Relaxed structures from a DFT study of Au on Li's site in LiNbO3 (R3c)

They can include metastable forms and reference structures, such as a clean host or a free molecule. Learned potentials proposed many of the starting structures, and made any amorphous part.

A periodic cell (AuLi15Nb16O48, charge +2), relaxed in r2SCAN with forces of up to 0.47 eV/Å left:
80
Lattice="-5.1376 -8.8986 0 -10.2753 0 0 -5.1376 -2.9662 -9.2559" pbc="T T T"
Li -12.793 -7.401 -9.238
Li -7.764 -7.411 -9.246
Li -10.275 -3.026 -9.244
Au -5.18 -2.977 -9.17
Nb -17.83 -10.357 -8.616
Nb -15.458 -6.097 -8.622
Nb -12.944 -10.362 -8.463
Nb -10.282 -5.92 -8.536
O -9.451 -10.609 -7.822
O -14.791 -4.336 -7.794
O -14.622 -10.509 -7.657
O -17.296 -8.833 -7.666
O -12.173 -8.821 -7.672
O -9.264 -7.285 -7.679
O -11.966 -6.118 -7.681
O -6.816 -6.092 -7.673
O -9.621 -4.37 -7.662
O -14.442 -7.299 -7.645
O -11.889 -2.853 -7.646
O -6.959 -2.755 -7.37
Li -10.271 -8.885 -7.013
Li -12.859 -4.455 -6.97
Li -7.774 -4.48 -6.905
Li -15.437 -8.887 -6.83
Nb -12.834 -7.407 -6.217
Nb -7.711 -7.402 -6.225
Nb -10.286 -2.964 -6.207
Nb -5.175 -2.973 -6.147
O -13.834 -8.767 -5.359
O -8.699 -8.794 -5.394
O -16.313 -7.602 -5.356
O -11.143 -7.566 -5.352
O -13.539 -5.861 -5.378
O -13.752 -3.136 -5.36
O -16.105 -10.323 -5.338
O -10.932 -10.303 -5.347
O -8.39 -5.86 -5.348
O -6.098 -4.376 -5.315
O -11.289 -4.339 -5.345
O -8.639 -3.16 -5.31
Li -12.85 -10.377 -4.652
Li -10.269 -5.902 -4.664
Li -17.971 -10.37 -4.649
Li -15.391 -5.978 -4.626
Nb -10.269 -8.85 -3.963
Nb -15.412 -8.904 -3.906
Nb -12.805 -4.455 -3.925
Nb -7.693 -4.47 -3.915
O -11.91 -9.09 -3.113
O -6.974 -2.92 -3.08
O -6.816 -9.082 -3.04
O -14.728 -7.36 -3.044
O -9.554 -7.334 -3.028
O -11.846 -5.822 -3.039
O -6.733 -5.823 -3.005
O -9.384 -4.601 -3.025
O -4.244 -4.641 -3.04
O -12.169 -2.917 -3.029
O -9.256 -1.354 -3.035
O -4.142 -1.351 -3.048
Li -12.833 -7.457 -2.36
Li -10.275 -2.909 -2.353
Li -7.653 -7.433 -2.284
Li -5.129 -2.975 -2.313
Nb -10.199 -5.927 -1.668
Nb -5.081 -5.875 -1.656
Nb -7.642 -1.539 -1.66
Nb -2.693 -1.467 -1.666
O -13.213 -8.8 -0.853
O -6.138 -7.345 -0.761
O -10.985 -4.366 -0.757
O -5.961 -1.722 -0.762
O -11.168 -1.619 -0.782
O -8.379 -8.845 -0.678
O -11.187 -7.247 -0.683
O -13.733 -6.124 -0.73
O -8.584 -6.086 -0.718
O -5.814 -4.422 -0.712
O -3.546 -2.862 -0.732
O -8.694 -2.815 -0.71

A periodic cell (AuLi15Nb16O48, charge +2, atomic moments summing to 1.9 μB), relaxed in r2SCAN with forces of up to 0.30 eV/Å left:
80
Lattice="-5.1376 -8.8986 0 -10.2753 0 0 -5.1376 -2.9662 -9.2559" pbc="T T T"
Li -12.8 -7.397 -9.237
Li -7.754 -7.394 -9.245
Li -10.268 -3.013 -9.248
Au -5.135 -2.962 -9.196
Nb -17.85 -10.331 -8.565
Nb -12.941 -10.295 -8.563
Nb -15.437 -6.067 -8.564
Nb -10.273 -5.928 -8.534
O -14.549 -10.534 -7.655
O -9.353 -10.547 -7.682
O -17.259 -8.822 -7.652
O -12.158 -8.837 -7.664
O -9.265 -7.288 -7.671
O -11.958 -6.13 -7.673
O -6.816 -6.105 -7.666
O -14.73 -4.42 -7.679
O -9.605 -4.373 -7.672
O -11.852 -2.844 -7.66
O -6.74 -2.828 -7.671
O -14.43 -7.335 -7.647
Li -10.266 -8.884 -6.974
Li -12.829 -4.461 -6.965
Li -7.729 -4.455 -6.961
Li -15.41 -8.902 -6.827
Nb -12.833 -7.407 -6.21
Nb -7.714 -7.409 -6.213
Nb -10.276 -2.974 -6.211
Nb -5.134 -2.966 -6.149
O -8.701 -8.785 -5.369
O -13.534 -5.865 -5.367
O -8.395 -5.855 -5.351
O -8.588 -3.141 -5.367
O -16.087 -10.328 -5.348
O -10.969 -10.318 -5.349
O -13.834 -8.769 -5.347
O -16.315 -7.597 -5.343
O -11.154 -7.586 -5.342
O -11.269 -4.347 -5.346
O -6.114 -4.343 -5.339
O -13.724 -3.129 -5.345
Li -10.271 -5.929 -4.668
Li -17.962 -10.364 -4.64
Li -12.86 -10.372 -4.641
Li -15.401 -5.955 -4.639
Nb -15.41 -8.895 -3.904
Nb -10.284 -8.874 -3.932
Nb -7.719 -4.467 -3.933
Nb -12.816 -4.45 -3.931
O -11.935 -9.078 -3.051
O -4.249 -4.619 -3.058
O -7.011 -2.905 -3.061
O -4.154 -1.369 -3.055
O -6.816 -9.089 -3.039
O -14.735 -7.349 -3.035
O -9.573 -7.35 -3.032
O -11.859 -5.827 -3.027
O -6.728 -5.792 -3.039
O -9.398 -4.615 -3.036
O -12.17 -2.922 -3.045
O -9.278 -1.359 -3.028
Li -12.867 -7.455 -2.329
Li -7.657 -7.42 -2.326
Li -5.142 -2.959 -2.316
Li -10.3 -2.93 -2.335
Nb -10.27 -5.931 -1.668
Nb -5.088 -5.847 -1.655
Nb -7.665 -1.569 -1.656
Nb -2.662 -1.478 -1.655
O -13.444 -8.821 -0.794
O -6.182 -7.235 -0.796
O -11.194 -1.737 -0.79
O -8.384 -8.839 -0.716
O -11.245 -7.298 -0.723
O -13.744 -6.111 -0.709
O -8.609 -6.088 -0.718
O -10.97 -4.407 -0.725
O -5.824 -4.373 -0.732
O -3.577 -2.853 -0.734
O -8.698 -2.839 -0.71
O -6.017 -1.67 -0.732

A periodic cell (AuLi15Nb16O48, charge +4), relaxed in r2SCAN:
80
Lattice="-5.1376 -8.8986 0 -10.2753 0 0 -5.1376 -2.9662 -9.2559" pbc="T T T"
Li -7.793 -7.397 -9.242
Li -12.787 -7.34 -9.248
Li -10.238 -3.046 -9.242
Au -5.134 -2.964 -9.036
Nb -17.768 -10.333 -8.61
Nb -12.973 -10.217 -8.607
Nb -15.483 -6.13 -8.605
Nb -10.271 -5.93 -8.525
O -9.409 -10.599 -7.751
O -9.261 -7.288 -7.665
O -11.959 -6.139 -7.671
O -6.821 -6.104 -7.654
O -9.607 -4.376 -7.664
O -14.742 -4.344 -7.747
O -6.665 -2.85 -7.746
O -11.845 -2.842 -7.651
O -14.518 -10.552 -7.645
O -17.278 -8.837 -7.641
O -12.158 -8.838 -7.645
O -14.433 -7.304 -7.637
Li -10.276 -8.869 -7.008
Li -12.809 -4.464 -7.029
Li -7.729 -4.463 -7.025
Li -15.406 -8.898 -6.786
Nb -12.839 -7.38 -6.197
Nb -7.731 -7.423 -6.198
Nb -10.254 -2.978 -6.2
Nb -5.132 -2.963 -6.074
O -16.069 -10.331 -5.353
O -8.737 -8.798 -5.373
O -13.846 -8.748 -5.355
O -13.531 -5.829 -5.367
O -8.564 -3.163 -5.362
O -11.006 -10.326 -5.319
O -16.329 -7.61 -5.344
O -11.166 -7.58 -5.309
O -8.394 -5.87 -5.318
O -6.085 -4.368 -5.303
O -11.264 -4.338 -5.321
O -13.716 -3.084 -5.303
Li -10.27 -5.926 -4.772
Li -12.919 -10.372 -4.653
Li -17.937 -10.312 -4.65
Li -15.376 -5.995 -4.652
Nb -15.407 -8.894 -3.909
Nb -10.321 -8.867 -3.926
Nb -7.703 -4.5 -3.93
Nb -12.787 -4.415 -3.928
O -6.821 -9.11 -3.06
O -9.255 -1.356 -3.054
O -11.944 -9.054 -2.99
O -9.567 -7.354 -3.012
O -14.745 -7.339 -3.049
O -11.858 -5.827 -3.011
O -6.74 -5.81 -2.978
O -9.391 -4.613 -3.011
O -4.225 -4.619 -3.031
O -12.141 -2.927 -2.982
O -7.014 -2.924 -3.032
O -4.164 -1.352 -3.027
Li -7.658 -7.459 -2.379
Li -12.896 -7.428 -2.371
Li -10.257 -2.902 -2.365
Li -5.131 -2.967 -2.292
Nb -10.271 -5.928 -1.745
Nb -5.048 -5.839 -1.672
Nb -7.674 -1.6 -1.672
Nb -2.686 -1.446 -1.668
O -13.621 -8.856 -0.722
O -8.373 -8.815 -0.725
O -6.066 -7.369 -0.723
O -11.241 -7.319 -0.735
O -13.728 -6.134 -0.713
O -8.591 -6.069 -0.725
O -10.994 -4.399 -0.73
O -5.807 -4.402 -0.717
O -8.729 -2.835 -0.72
O -3.566 -2.826 -0.723
O -6.051 -1.671 -0.711
O -11.137 -1.566 -0.718

A periodic cell (AuLi15Nb16O48), relaxed in r2SCAN with forces of up to 0.20 eV/Å left:
80
Lattice="-5.1376 -8.8986 0 -10.2753 0 0 -5.1376 -2.9662 -9.2559" pbc="T T T"
Li -12.821 -7.433 -9.226
Li -7.687 -7.389 -9.221
Li -10.285 -2.967 -9.217
Nb -17.957 -10.361 -8.501
Nb -12.856 -10.373 -8.502
Nb -15.391 -5.967 -8.497
Nb -10.262 -5.928 -8.516
O -11.949 -6.116 -7.653
O -14.537 -10.545 -7.643
O -9.336 -10.53 -7.603
O -17.263 -8.828 -7.636
O -12.148 -8.84 -7.63
O -14.412 -7.338 -7.639
O -9.273 -7.295 -7.648
O -6.808 -6.117 -7.639
O -14.713 -4.452 -7.596
O -9.581 -4.382 -7.65
O -11.845 -2.847 -7.631
O -6.764 -2.83 -7.589
Li -15.402 -8.904 -6.892
Li -10.261 -8.903 -6.912
Li -12.831 -4.452 -6.915
Li -7.699 -4.456 -6.907
Nb -12.838 -7.42 -6.21
Nb -7.689 -7.417 -6.211
Nb -10.269 -2.955 -6.213
Nb -5.129 -2.968 -6.244
O -16.079 -10.317 -5.332
O -10.943 -10.32 -5.349
O -13.834 -8.773 -5.326
O -8.686 -8.78 -5.345
O -16.297 -7.597 -5.323
O -11.154 -7.585 -5.332
O -13.524 -5.879 -5.344
O -8.389 -5.869 -5.34
O -11.254 -4.339 -5.338
O -6.126 -4.325 -5.345
O -13.731 -3.154 -5.346
O -8.595 -3.138 -5.336
Li -12.831 -10.374 -4.624
Li -10.257 -5.931 -4.588
Li -5.136 -5.927 -4.622
Li -12.829 -1.49 -4.635
Nb -15.401 -8.895 -3.879
Nb -10.27 -8.888 -3.928
Nb -12.817 -4.451 -3.932
Nb -7.702 -4.454 -3.926
O -11.94 -9.095 -3.067
O -6.857 -9.074 -3.085
O -14.695 -7.323 -3.06
O -6.695 -5.797 -3.06
O -12.17 -2.906 -3.069
O -9.259 -1.404 -3.07
O -9.578 -7.368 -3.028
O -11.851 -5.815 -3.027
O -9.371 -4.629 -3.032
O -4.243 -4.6 -3.039
O -6.986 -2.912 -3.029
O -4.16 -1.385 -3.029
Li -12.791 -7.444 -2.313
Li -7.705 -7.357 -2.298
Li -10.306 -3.01 -2.297
Li -5.127 -2.963 -2.294
Nb -10.267 -5.939 -1.579
Nb -5.085 -5.838 -1.636
Nb -7.654 -1.554 -1.629
Nb -2.646 -1.478 -1.638
Au -15.448 -8.929 -0.757
O -13.276 -8.793 -0.767
O -6.272 -7.078 -0.755
O -11.255 -1.944 -0.767
O -8.387 -8.842 -0.697
O -11.224 -7.293 -0.681
O -13.735 -6.096 -0.685
O -8.616 -6.087 -0.681
O -10.961 -4.442 -0.679
O -5.812 -4.35 -0.724
O -8.682 -2.851 -0.694
O -3.585 -2.847 -0.721
O -6.005 -1.669 -0.71

A periodic cell (AuLi15Nb16O48, charge +1, atomic moments summing to 0.9 μB), relaxed in r2SCAN with forces of up to 0.19 eV/Å left:
80
Lattice="-5.1376 -8.8986 0 -10.2753 0 0 -5.1376 -2.9662 -9.2559" pbc="T T T"
Li -12.804 -7.423 -9.233
Li -7.738 -7.411 -9.248
Li -10.281 -2.996 -9.244
Nb -17.9 -10.351 -8.562
Nb -15.426 -6.044 -8.575
Nb -12.911 -10.371 -8.495
Nb -10.278 -5.923 -8.54
O -14.59 -10.524 -7.662
O -9.393 -10.55 -7.714
O -17.274 -8.822 -7.666
O -12.162 -8.832 -7.668
O -9.267 -7.287 -7.674
O -11.959 -6.12 -7.677
O -6.813 -6.096 -7.668
O -14.76 -4.394 -7.708
O -9.611 -4.375 -7.665
O -14.432 -7.321 -7.649
O -11.879 -2.847 -7.643
O -6.909 -2.786 -7.43
Li -10.265 -8.887 -6.979
Li -12.856 -4.461 -6.956
Li -15.422 -8.897 -6.859
Li -7.756 -4.475 -6.91
Nb -12.832 -7.42 -6.223
Nb -7.701 -7.405 -6.23
Nb -10.285 -2.96 -6.219
Nb -5.16 -2.975 -6.19
O -10.927 -10.307 -5.353
O -13.83 -8.777 -5.35
O -8.683 -8.781 -5.374
O -11.145 -7.574 -5.355
O -13.536 -5.879 -5.373
O -8.39 -5.858 -5.36
O -11.276 -4.342 -5.354
O -13.745 -3.151 -5.363
O -16.102 -10.32 -5.34
O -16.305 -7.596 -5.349
O -6.11 -4.352 -5.326
O -8.629 -3.144 -5.327
Li -12.829 -10.378 -4.651
Li -17.98 -10.386 -4.647
Li -15.399 -5.953 -4.635
Li -10.267 -5.912 -4.649
Nb -10.262 -8.864 -3.951
Nb -15.412 -8.901 -3.903
Nb -12.818 -4.459 -3.94
Nb -7.711 -4.46 -3.925
O -11.92 -9.09 -3.106
O -4.252 -4.629 -3.057
O -12.18 -2.917 -3.065
O -6.986 -2.909 -3.075
O -4.143 -1.366 -3.06
O -6.812 -9.075 -3.028
O -14.726 -7.359 -3.033
O -9.565 -7.343 -3.031
O -11.859 -5.823 -3.037
O -6.727 -5.807 -3.042
O -9.389 -4.605 -3.039
O -9.272 -1.356 -3.019
Li -12.832 -7.454 -2.341
Li -7.671 -7.405 -2.293
Li -5.134 -2.966 -2.324
Li -10.3 -2.939 -2.339
Nb -5.101 -5.86 -1.654
Nb -7.641 -1.541 -1.654
Nb -2.669 -1.487 -1.655
Nb -10.242 -5.929 -1.632
O -13.227 -8.8 -0.83
O -6.226 -7.218 -0.794
O -11.203 -1.759 -0.821
O -5.965 -1.698 -0.754
O -8.384 -8.852 -0.688
O -11.207 -7.254 -0.68
O -13.748 -6.115 -0.717
O -8.612 -6.08 -0.704
O -10.969 -4.383 -0.734
O -5.823 -4.385 -0.726
O -3.562 -2.872 -0.735
O -8.679 -2.82 -0.7
Au -5.173 -8.897 -0.047

A periodic cell (AuLi15Nb16O48, charge +3, atomic moments summing to 0.9 μB), relaxed in r2SCAN with forces of up to 0.65 eV/Å left:
80
Lattice="-5.1376 -8.8986 0 -10.2753 0 0 -5.1376 -2.9662 -9.2559" pbc="T T T"
Li -12.787 -7.361 -9.242
Li -7.766 -7.39 -9.244
Li -10.244 -3.03 -9.245
Au -5.116 -2.973 -9.118
Nb -17.789 -10.335 -8.616
Nb -12.96 -10.238 -8.606
Nb -15.433 -6.084 -8.539
Nb -10.272 -5.933 -8.527
O -9.401 -10.618 -7.77
O -6.654 -2.861 -7.781
O -14.524 -10.553 -7.653
O -9.27 -7.296 -7.666
O -11.959 -6.142 -7.667
O -6.821 -6.121 -7.664
O -9.606 -4.376 -7.668
O -11.852 -2.846 -7.659
O -17.284 -8.845 -7.641
O -12.151 -8.847 -7.645
O -14.431 -7.354 -7.638
O -14.709 -4.472 -7.594
Li -10.267 -8.896 -6.996
Li -12.804 -4.47 -6.973
Li -7.721 -4.452 -7.022
Li -15.411 -8.915 -6.801
Nb -12.834 -7.398 -6.194
Nb -7.726 -7.416 -6.205
Nb -10.269 -2.981 -6.205
Nb -5.121 -2.972 -6.105
O -16.077 -10.329 -5.351
O -8.719 -8.795 -5.37
O -8.571 -3.145 -5.376
O -10.978 -10.326 -5.343
O -13.837 -8.763 -5.343
O -16.324 -7.605 -5.345
O -11.159 -7.585 -5.318
O -13.525 -5.856 -5.35
O -8.404 -5.863 -5.337
O -11.269 -4.341 -5.332
O -6.113 -4.348 -5.325
O -13.711 -3.093 -5.313
Li -12.884 -10.372 -4.65
Li -10.279 -5.93 -4.715
Li -17.943 -10.328 -4.641
Li -15.392 -5.97 -4.638
Nb -15.404 -8.894 -3.902
Nb -10.296 -8.863 -3.919
Nb -7.719 -4.479 -3.946
Nb -12.813 -4.424 -3.916
O -4.241 -4.606 -3.054
O -11.939 -9.068 -3.01
O -6.814 -9.093 -3.047
O -14.745 -7.338 -3.04
O -9.574 -7.348 -3.019
O -11.865 -5.826 -3.014
O -6.732 -5.786 -3.033
O -9.403 -4.61 -3.024
O -12.146 -2.922 -2.995
O -7.018 -2.912 -3.045
O -9.268 -1.361 -3.039
O -4.151 -1.355 -3.028
Li -12.892 -7.438 -2.364
Li -7.654 -7.425 -2.359
Li -5.133 -2.962 -2.304
Li -10.276 -2.906 -2.327
Nb -10.288 -5.891 -1.707
Nb -5.084 -5.847 -1.653
Nb -7.666 -1.596 -1.668
Nb -2.665 -1.455 -1.656
O -13.58 -8.857 -0.752
O -6.188 -7.215 -0.791
O -8.379 -8.825 -0.721
O -11.249 -7.315 -0.739
O -13.741 -6.124 -0.712
O -8.622 -6.066 -0.71
O -10.977 -4.386 -0.726
O -5.809 -4.357 -0.736
O -8.708 -2.84 -0.703
O -3.555 -2.828 -0.716
O -6.039 -1.659 -0.717
O -11.132 -1.61 -0.74

A periodic cell (AuLi15Nb16O48, charge +2), relaxed in r2SCAN with forces of up to 0.63 eV/Å left:
80
Lattice="-5.1376 -8.8986 0 -10.2753 0 0 -5.1376 -2.9662 -9.2559" pbc="T T T"
Li -15.449 -11.82 -9.202
Li -12.767 -7.575 -9.131
Nb -12.835 -10.438 -8.538
Nb -17.957 -10.324 -8.507
Nb -10.287 -5.951 -8.528
Nb -15.468 -5.95 -8.444
O -14.503 -10.593 -7.661
O -12.162 -8.865 -7.703
O -17.253 -8.775 -7.66
O -14.395 -7.313 -7.725
O -12.006 -6.12 -7.723
O -9.62 -4.413 -7.664
O -11.851 -2.838 -7.688
O -9.313 -10.557 -7.586
O -9.31 -7.299 -7.635
O -6.878 -6.087 -7.616
O -6.756 -2.839 -7.565
O -14.753 -4.487 -7.47
Li -15.369 -8.927 -6.963
Li -10.305 -8.926 -7.025
Li -12.833 -4.45 -6.958
Li -7.748 -4.421 -6.941
Nb -12.85 -7.392 -6.254
Nb -7.698 -7.423 -6.249
Nb -10.288 -2.966 -6.234
Nb -5.14 -2.953 -6.201
O -16.118 -10.317 -5.393
O -10.994 -10.295 -5.351
O -13.875 -8.754 -5.439
O -11.145 -7.565 -5.39
O -8.628 -3.176 -5.352
O -8.673 -8.805 -5.338
O -16.318 -7.559 -5.346
O -13.509 -5.896 -5.326
O -8.409 -5.891 -5.319
O -11.298 -4.33 -5.349
O -6.135 -4.303 -5.267
O -13.76 -3.13 -5.272
Li -12.922 -10.373 -4.875
Li -12.812 -1.506 -4.661
Li -15.375 -5.914 -4.609
Li -10.302 -5.89 -4.608
Nb -15.431 -8.879 -3.969
Nb -10.23 -8.81 -4.042
Nb -7.714 -4.545 -3.953
Nb -12.805 -4.432 -3.921
O -9.219 -1.348 -3.219
O -11.945 -8.969 -3.085
O -14.735 -7.363 -3.054
O -9.591 -7.332 -3.055
O -4.261 -1.369 -3.062
O -6.823 -9.134 -3.041
O -11.812 -5.764 -3.003
O -6.741 -5.844 -2.993
O -4.24 -4.693 -3.024
O -9.37 -4.585 -3.031
O -12.186 -2.9 -2.986
O -7.02 -2.948 -2.96
Li -12.819 -7.323 -2.366
Li -10.268 -2.959 -2.411
Li -7.718 -7.438 -2.317
Li -5.133 -3.071 -2.35
Nb -7.503 -1.42 -1.883
Nb -2.808 -1.464 -1.694
Nb -10.213 -5.896 -1.58
Nb -5.083 -5.899 -1.622
O -13.343 -8.556 -0.897
O -8.461 -8.787 -0.771
O -8.508 -6.121 -0.755
O -3.672 -2.879 -0.772
O -5.958 -7.496 -0.708
O -11.202 -7.205 -0.666
O -13.747 -6.016 -0.667
O -5.869 -4.443 -0.719
O -10.851 -4.303 -0.723
O -9.04 -2.16 -0.741
O -6.067 -1.652 -0.72
Au -10.034 -0.365 -0.705
O -1.267 -1.641 -0.48
Li -12.82 -4.398 -0.057

A periodic cell (AuLi15Nb16O48, charge +1, atomic moments summing to 0.9 μB), relaxed in r2SCAN with forces of up to 0.22 eV/Å left:
80
Lattice="-5.1376 -8.8986 0 -10.2753 0 0 -5.1376 -2.9662 -9.2559" pbc="T T T"
Li -12.845 -7.437 -9.194
Li -7.708 -7.393 -9.228
Nb -17.907 -10.35 -8.502
Nb -12.899 -10.357 -8.504
Nb -15.406 -5.921 -8.531
Nb -10.258 -5.915 -8.516
O -17.251 -8.808 -7.656
O -12.167 -8.823 -7.659
O -14.417 -7.276 -7.654
O -9.265 -7.3 -7.679
O -11.94 -6.1 -7.657
O -6.815 -6.097 -7.672
O -14.582 -10.531 -7.646
O -9.339 -10.514 -7.638
O -14.721 -4.416 -7.62
O -9.585 -4.38 -7.643
O -11.842 -2.84 -7.621
O -6.779 -2.794 -7.594
Li -10.275 -8.892 -6.954
Li -7.695 -4.442 -6.959
Li -15.392 -8.857 -6.9
Li -12.849 -4.449 -6.947
Nb -12.849 -7.397 -6.221
Nb -7.695 -7.405 -6.234
Nb -5.144 -2.955 -6.249
Nb -10.27 -2.94 -6.218
O -13.84 -8.77 -5.357
O -8.687 -8.752 -5.352
O -8.407 -5.849 -5.369
O -6.134 -4.321 -5.372
O -16.102 -10.32 -5.322
O -10.937 -10.307 -5.349
O -16.306 -7.589 -5.348
O -11.168 -7.576 -5.338
O -13.536 -5.863 -5.349
O -11.266 -4.328 -5.337
O -13.746 -3.129 -5.341
O -8.599 -3.112 -5.336
Li -12.82 -10.355 -4.662
Li -15.423 -5.92 -4.691
Li -7.722 -10.355 -4.614
Li -10.285 -5.935 -4.613
Nb -7.736 -4.47 -3.975
Nb -12.802 -4.415 -3.958
Nb -15.403 -8.901 -3.914
Nb -10.283 -8.861 -3.934
O -14.718 -7.341 -3.052
O -6.714 -5.797 -3.092
O -6.961 -2.934 -3.078
O -11.936 -9.094 -3.04
O -6.81 -9.066 -3.038
O -9.61 -7.332 -3.028
O -11.884 -5.795 -3.039
O -9.385 -4.616 -3.041
O -4.257 -4.592 -3.04
O -12.166 -2.9 -3.036
O -9.256 -1.357 -3.025
O -4.125 -1.337 -3.044
Li -5.09 -2.924 -2.352
Li -12.79 -7.423 -2.324
Li -7.734 -7.384 -2.327
Li -10.302 -2.94 -2.297
Nb -5.122 -5.79 -1.709
Nb -7.608 -1.646 -1.675
Nb -10.303 -5.883 -1.599
Nb -2.642 -1.464 -1.62
O -6.412 -7.14 -0.845
O -5.95 -1.701 -0.756
O -11.165 -1.645 -0.757
O -8.421 -8.851 -0.69
O -11.303 -7.266 -0.728
O -13.809 -6.163 -0.707
O -8.694 -6.061 -0.654
O -5.836 -4.374 -0.718
O -10.998 -4.339 -0.74
O -8.69 -2.874 -0.732
O -3.54 -2.861 -0.723
O -13.283 -8.99 -0.632
Au -15.275 -8.586 -0.611
Li -10.305 -8.893 -0.015

A periodic cell (AuLi15Nb16O48), relaxed in r2SCAN with forces of up to 0.17 eV/Å left:
80
Lattice="-5.1376 -8.8986 0 -10.2753 0 0 -5.1376 -2.9662 -9.2559" pbc="T T T"
Li -12.819 -7.434 -9.214
Li -7.686 -7.383 -9.236
Li -10.305 -2.962 -9.24
Nb -12.887 -10.372 -8.506
Nb -17.962 -10.348 -8.509
Nb -15.404 -5.929 -8.521
Nb -10.259 -5.938 -8.523
O -9.271 -7.304 -7.653
O -11.947 -6.116 -7.664
O -14.566 -10.541 -7.649
O -9.32 -10.492 -7.565
O -17.252 -8.825 -7.645
O -12.156 -8.841 -7.645
O -14.421 -7.298 -7.644
O -6.813 -6.104 -7.65
O -14.713 -4.416 -7.622
O -9.591 -4.392 -7.647
O -11.849 -2.835 -7.637
O -6.769 -2.809 -7.589
Li -15.398 -8.887 -6.913
Li -10.278 -8.886 -6.892
Li -12.841 -4.445 -6.93
Li -7.701 -4.445 -6.923
Nb -12.847 -7.41 -6.221
Nb -7.69 -7.412 -6.224
Nb -10.28 -2.957 -6.218
Nb -5.137 -2.957 -6.248
O -13.531 -5.872 -5.352
O -8.398 -5.866 -5.352
O -6.131 -4.322 -5.366
O -16.086 -10.319 -5.326
O -10.944 -10.315 -5.344
O -13.836 -8.781 -5.349
O -8.685 -8.765 -5.338
O -16.304 -7.595 -5.332
O -11.163 -7.585 -5.34
O -11.269 -4.334 -5.343
O -13.741 -3.15 -5.338
O -8.601 -3.132 -5.346
Li -12.818 -10.372 -4.65
Li -10.281 -5.93 -4.594
Li -5.152 -5.914 -4.636
Li -2.569 -1.486 -4.621
Nb -15.394 -8.897 -3.896
Nb -10.267 -8.881 -3.924
Nb -7.714 -4.464 -3.947
Nb -12.831 -4.443 -3.93
O -11.938 -9.093 -3.062
O -6.828 -9.07 -3.055
O -14.673 -7.311 -3.108
O -6.688 -5.793 -3.098
O -12.171 -2.907 -3.05
O -6.973 -2.92 -3.058
O -9.586 -7.349 -3.025
O -11.861 -5.81 -3.046
O -9.375 -4.621 -3.036
O -4.253 -4.617 -3.028
O -9.264 -1.383 -3.046
O -4.149 -1.369 -3.033
Li -7.709 -7.379 -2.381
Li -12.77 -7.45 -2.31
Li -10.31 -2.977 -2.289
Li -5.11 -2.976 -2.304
Nb -7.628 -1.591 -1.654
Nb -10.29 -5.909 -1.582
Nb -5.078 -5.885 -1.641
Nb -2.628 -1.482 -1.616
O -6.437 -7.066 -0.846
O -13.267 -8.869 -0.731
O -8.409 -8.856 -0.687
Au -15.357 -8.638 -0.718
O -11.253 -7.283 -0.707
O -13.71 -6.068 -0.694
O -10.982 -4.377 -0.716
O -5.795 -4.385 -0.721
O -3.562 -2.859 -0.716
O -8.687 -2.849 -0.71
O -11.218 -1.793 -0.747
O -5.98 -1.693 -0.73
O -8.687 -6.043 -0.63

A periodic cell (AuLi15Nb16O48, charge +1, atomic moments summing to 0.9 μB), relaxed in r2SCAN with forces of up to 0.34 eV/Å left:
80
Lattice="-5.1376 -8.8986 0 -10.2753 0 0 -5.1376 -2.9662 -9.2559" pbc="T T T"
Li -12.831 -7.411 -9.221
Li -7.697 -7.379 -9.248
Li -10.297 -2.946 -9.19
Nb -12.839 -10.38 -8.523
Nb -17.94 -10.324 -8.49
Nb -15.429 -6.01 -8.488
Nb -10.271 -5.941 -8.506
O -12.149 -8.844 -7.654
O -11.971 -6.124 -7.67
O -14.507 -10.57 -7.645
O -9.308 -10.514 -7.58
O -17.237 -8.79 -7.636
O -14.422 -7.345 -7.64
O -9.278 -7.297 -7.633
O -6.822 -6.109 -7.617
O -14.713 -4.435 -7.645
O -9.593 -4.403 -7.643
O -11.837 -2.834 -7.649
O -6.742 -2.831 -7.61
Li -15.388 -8.927 -6.888
Li -10.27 -8.905 -6.94
Li -12.828 -4.444 -6.933
Li -7.703 -4.439 -6.926
Nb -12.842 -7.42 -6.218
Nb -7.695 -7.423 -6.204
Nb -10.266 -2.957 -6.213
Nb -5.136 -2.959 -6.236
O -10.953 -10.312 -5.364
O -11.145 -7.577 -5.35
O -16.095 -10.319 -5.344
O -13.839 -8.777 -5.343
O -8.678 -8.785 -5.33
O -16.305 -7.582 -5.304
O -13.524 -5.893 -5.339
O -8.389 -5.867 -5.328
O -11.265 -4.334 -5.34
O -6.118 -4.324 -5.337
O -13.742 -3.17 -5.337
O -8.594 -3.139 -5.338
Li -12.837 -10.377 -4.673
Li -10.271 -5.909 -4.604
Li -5.12 -5.916 -4.605
Li -12.837 -1.51 -4.644
Nb -10.288 -8.852 -3.959
Nb -15.418 -8.889 -3.904
Nb -12.81 -4.452 -3.925
Nb -7.704 -4.481 -3.94
O -11.948 -9.074 -3.083
O -4.206 -1.39 -3.067
O -6.825 -9.104 -3.017
O -14.718 -7.367 -3.015
O -9.579 -7.355 -3.027
O -11.825 -5.802 -3.017
O -6.708 -5.8 -3.027
O -4.238 -4.659 -3.037
O -9.36 -4.602 -3.034
O -12.191 -2.909 -3.03
O -6.984 -2.9 -3.034
O -9.281 -1.376 -3.041
Li -12.799 -7.405 -2.317
Li -7.676 -7.397 -2.29
Li -10.325 -2.976 -2.294
Li -5.128 -3.019 -2.337
Nb -7.61 -1.557 -1.694
Nb -2.766 -1.475 -1.665
Nb -10.229 -5.925 -1.589
Nb -5.092 -5.866 -1.611
O -13.251 -8.666 -0.829
O -6.128 -7.3 -0.761
O -3.651 -2.885 -0.752
O -8.427 -8.83 -0.719
O -11.181 -7.232 -0.651
O -13.741 -6.07 -0.668
O -8.545 -6.095 -0.723
O -10.925 -4.37 -0.712
O -5.855 -4.399 -0.709
O -8.717 -2.765 -0.707
O -6.026 -1.657 -0.699
O -11.419 -1.799 -0.633
Au -10.074 -0.262 -0.58
